First-principles data

monoclinic Cu2SiS3 by HSE06 → calculated smallest direct gap 2.520 eV; vs experimental value: band gap 2.56 eV (powder)